Q: What does PBE+U give for CdI2-type FeI2?
A: The spin moment per Fe atom is 3.60 μ_B.
In the lab, it shows an ordered moment of 3.7 μB (CdI2 type, for Fe).

Task: estimate the r2SCAN result for CsCl-type CsI (space group Pm-3m).
Answer: calculated smallest direct band-gap energy E_g,dir 4.57 eV
When CsI (Pm-3m) is measured, the band gap is 6.4 eV (host lattice of activated phosphor).

Task: estimate the PBE result for wakefieldite (VYO4).
Answer: electronic dielectric constant 4.21

Q: What does vdW-DF3-opt2 give for CuLaOS (space group P4/nmm)?
A: The atomic volume is 16.6 A^3/atom.
In the lab, it shows a volume of 17.00 Å³/atom (diffraction).